formula, space group, case, functional, remark, result, experimental value
Ba2LaZrO6, C2/m, -1.6% uniaxial strain along [010], DFT-r2SCAN, -, lowest q = 0 optical phonon frequency ν_opt (minus sign if imaginary) 71.69 1/cm, -
Rb4Li2BiSb, Amm2, "+3% uniaxial strain along [001], other dimensions held", DFT-PBEsol, -, elastic strain energy 2.397 meV per atom; σ_uniaxial (tensile > 0) 0.634 GPa, -
rhombohedral BaBiO3, R-3, +3.38% shear strain between [1-100] and [0001], optB88-vdW, "doubtful: the cells may differ in a second way, such as a distortion that only some of them made, so their differences needn't come from the stated change", elastic strain energy 1.055 meV per atom; shear stress τ 1.141 GPa, -
Co2SnGe2, P-3m1, -, HSEsol, -, density of states N(E) averaged over approximately E_F ± 0.2 eV 0.348 states/eV per atom, -
Ag8CuNi, Cmmm, -3% biaxial strain in the (001) plane, DFT-HSE06, doubtful, elastic strain energy 10.51 meV per atom, -
BeCuAgSnTe4, I-4, -, DFT-PBEsol, -, isotropic shear modulus μ (Hill approximation) 21.51 GPa; Hill-averaged Young's modulus 56.75 GPa; elastic constant C11 72.46 GPa; elastic constant C12 44.31 GPa; elastic constant C13 42.60 GPa; elastic constant C33 68.17 GPa, -
NaGeO6I, P312, -, AM05, -, theoretical energy band gap 2.6 eV, -
Ti2ZnGe3, Amm2, -1% biaxial strain in the (100) plane, r²SCAN+SOC, -, density of states N(E) averaged over approximately E_F ± 0.2 eV 0.471 states/eV per atom; elastic strain energy 2.013 meV per atom; mean in-plane stress σ_∥ (positive = tensile) -2.112 GPa, -
Au2HgGeS2Te2, C2, -, DFT-PBEsol, doubtful, average electron effective mass 0.29 m_e, -
ordered GeSe0.5Te0.5, R3m, -, rVV10, -, bulk elastic modulus 30 GPa, "GeSe0.5Te0.5 (alloy, R3m): bulk modulus 43 GPa (synchrotron powder XRD in a diamond anvil cell)"
LiScRhSb, F-43m, -, PET-MAD-S 1.6 (machine-learned potential), -, mean atomic volume 17 Å³ per atom, -
Zr8Pt2AgAu, I4/mmm, -2.4% biaxial strain in the (100) plane, MACE-MPA-0 (machine-learned potential), -, elastic strain energy 14.65 meV per atom; mean in-plane stress σ_∥ (positive = tensile) -5.111 GPa, -
RbPS2, Cc, -, DFT-PBEsol, -, isotropic shear modulus μ (Hill approximation) 5.97 GPa; Hill-averaged Young's modulus 15.47 GPa; ω_max(Γ) of the simulation cell 564.1 1/cm; Poisson's ratio (Voigt–Reuss–Hill average) 0.296; isotropic aggregate V_P 2.870 km/s; polycrystalline transverse sound velocity 1.545 km/s, -
PdB3, P-6m2, -, PET-OMat-S (machine-learned potential), -, mean atomic volume 9 Å³ per atom, -
Pd2CuAl3, P-3m1, -, DFT-r2SCAN, without LO-TO splitting, ω_max(Γ) 296 1/cm, -
Nb3Cu, Pm-3n, -, DFT-PBEsol, -, density of states N(E) averaged over approximately E_F ± 0.2 eV 1.338 states/eV per atom; isotropic shear modulus μ (Hill approximation) 73.98 GPa; Hill-averaged Young's modulus 195.7 GPa; elastic constant C11 332.6 GPa; elastic constant C12 109.9 GPa; elastic constant C44 55.93 GPa, -